Computed values

According to HSE06@PBE, H4NF (P63mc) has a calculated band gap of 8.0 eV.

At the r2SCAN+rVV10 level, Ge4SSe2Te (Pm) (uniaxially strained by +1.5% along [100]) shows a calculated band gap of 0.9 eV.

In the lab, unstrained HfAl3 (I4/mmm) shows a band gap of 0 eV (metallic, no gap). According to DFT-PBE, D023 HfAl3 (I4/mmm) ((110) in-plane biaxial strain of +2%) has a calculated band gap of 0.0 eV.

Measurements on BAs (cubic (zinc blende), F-43m) find a band gap of 1.82 eV (single crystal, 300 K, UV-visible absorption). At the GW (G0W0 from PBEsol) level, w-BAs shows a calculated band gap of 1.7 eV.

According to DFT-PBE, Hf3Zr3O2 (C2) ((001) in-plane biaxial strain of +2%) has a calculated band gap of 0.0 eV.

According to revPBE, TlGaBi2 (P4/mmm) has a calculated band gap of 0.0 eV.

When unstrained TlInTe2 (I4/mcm) is measured, the band gap is 0.86 eV (indirect). At the HSE06@PBE level, tetragonal TlInTe2 (under +1.5% shear between [100] and [001]) shows a calculated band gap of 1.0 eV.

According to HSE06@PBE, KLiTa2O6 (R32) (under 2 GPa) has a calculated band gap of 4.4 eV.